First-principles data

Within DFT (PBEsol), Ga6Mn (Cmcm) is found to have a density of states within about 0.4 eV of the Fermi energy of 0.326 states/eV per atom.

Ni6Pd (R-3) was studied in MACE-MPA-0 (machine-learned potential), where its softest optical mode frequency at q = 0 (negative if unstable) equals 141.3 1/cm.

Within DFT (PBE), Mo5N6W (C2/m) (shear strain of +4.5% between the [100] and [010] directions) is found to have an average nearest-neighbor distance ⟨d_NN⟩ of 2.139 Å, a minimum distance from W to its nearest neighbors of 2.132 Å and a longest W bond length in the first coordination shell of 2.211 Å.

Within MACE-MPA-0 (machine-learned potential), CrLiRu2 (Fm-3m) is found to have a volume of 12.3 Å³ per atom.

InNbS4 (P-6m2) (under biaxial strain of +1.6% in the (0001) plane) was studied in PBE+D3(BJ), where its density of states within about 0.2 eV of the Fermi energy equals 1.109 states/eV per atom, its strain energy equals 4.401 meV atom⁻¹ and its direction-averaged in-plane stress σ_ip (positive for tension) equals 1.606 GPa.

Within MACE-MPA-0 (machine-learned potential), La2Sc2SnSi (I4mm) (+0.5% biaxial strain in the (001) plane) is found to have a strain energy of 0.434 meV atom⁻¹ and a direction-averaged in-plane stress σ_ip (positive for tension) of 0.506 GPa.

Within DFT (PBE), a two-dimensional (2D) nanosheet of CrBr3 (chromium tribromide) is found to have a VBM depth below vacuum of 6.30 eV.

Within HSE06@PBE, C6Si5Sn (P3m1) (pressurized to 10 GPa) is found to have a computed band gap of 1.63 eV.

As measured, unstrained SiO2 (P3121) has a volume of 12.56 Å³/atom (diffraction). SiO2 (silica) (Pna21) (under biaxial strain of -1.5% in the (001) plane) was studied in non-SCC DFTB (tight binding), where its volume equals 13.5 Å³ per atom.

GaB7N8 (Imm2) (at 1 GPa) was studied in r²SCAN+D4, where its conduction-band effective mass equals 0.58 m0.

Within PET-OMat-S (machine-learned potential), B2 NiZn (remark: without LO-TO splitting) is found to have a highest Γ-point phonon frequency of 238 1/cm.

Experimentally, unstrained GeTe4Zr (Cmc21) has a volume of 29.04 Å³/atom (150 K, diffraction). Within PBE+D3(BJ), GeTe4Zr (Cmc21) (uniaxially strained by -3.6% along [001]) is found to have a volume of 27.7 Å³ per atom.